Simulation summary

| Formula | Symmetry | System | Theory | Remark | Result | experiment |
|---|---|---|---|---|---|---|
| MoO₄S₄W₃ | Pm | uniaxially strained by -1% along [100] | HSE06+D3(BJ) | - | calculated energy band gap 1.34 eV | - |
| NiPt₂Ru₃ | P4/mmm | +1.5% (100) biaxial strain | MACE-MPA-0 (machine-learned potential) | - | volume per atom 14.2 Å3/atom | - |
| AlNZr₆ | R-3 | - | MACE-MPA-0 (machine-learned potential) | without LO-TO splitting | highest phonon wavenumber at q = 0 (without LO–TO splitting) 444 cm^-1 | - |
| Be₂STe₃Zn₂ | Pmm2 | - | DFT-HSE06 | - | heat of formation -0.60 eV per atom | - |
| Li2Cd2BrCl5 | P1 | - | DFT-HSE06 | - | heat of formation -1.47 eV per atom | - |
| KRhS2 | P-3m1 | - | DFT (LDA) | - | harmonic average of the effective mass of holes over crystal directions 1.273 m0 | - |
| IrPtGeSi | Pmc21 | - | rMS-RPBEl | doubtful: it includes the strain energy of another functional's geometry | heat of formation -0.60 eV per atom | - |
| Bi₂IrLiO₆ | R3 | - | MACE-MPA-0 (machine-learned potential) | - | heat of formation -1.33 eV per atom | - |
| GaHfIrMg | F-43m | - | PET-OMAD-S (machine-learned potential) | - | heat of formation -0.50 eV per atom | - |
| CuP₃Si₂ | Imm2 | - | PBEsol+D3(BJ) | - | volume per atom 17.2 Å3/atom | - |
| cubic BaFeO₃ | Pm-3m | - | DFT (LDA) | - | near-Fermi-level density of states (DOS, window half-width ≈ 0.4 eV) 0.257 states/eV per atom; electron spin polarization in an energy window around EF -22.01 %; maximum local spin moment 2.597 μ_B | - |
| Mn2SnS4 | Cmmm | - | DFT-PBEsol | - | heat of formation -0.48 eV per atom | - |
| Be2ZnHgS4 | P-42m | -1% biaxial strain in the (001) plane | DFT-PBEsol | - | min. optical phonon freq. at Γ (imag. as negative) 66.11 cm^-1; mean electronic dielectric constant ε∞ 6.645; long-wavelength index of refraction (isotropic average) 2.578; birefringence (ne − no) 0.085 | - |
| Bi2O2Se | I4/mmm | at 2.5 GPa | OFR2 | - | volume per atom 17.8 Å3/atom | Bi2O2Se (I4/mmm) at ambient pressure: volume 18.49 Å³/atom (diffraction) |
| NbNi | P21/m | - | DFT-r2SCAN | - | bulk modulus B0 203 GPa | - |
| Cu₃MoTi₄ | P4/mmm | in the Ti₄MoRu₃ lattice | DFT-PBEsol | - | mean NN distance 2.649 Å; mean bond length between the Cu site and its 8 nearest neighbours 2.661 Å | - |